First-principles data

crystal  space group  system  functional  volume per atom [Å3/atom]  experiment
Zr2Si3C4Ge  R3m  at 6 GPa  PET-OMat-S (machine-learned potential)  14.2  -
KInS  P21/m  +3% biaxial strain in the (001) plane  OFR2  30.1  -
β-GaTe  -  -  HSE06+D3  31.1  GaTe (C2/m): volume 29.94 Å³/atom (diffraction)
Rb2NbSeBr3Cl2  Fmm2  -  LDA  27.7  -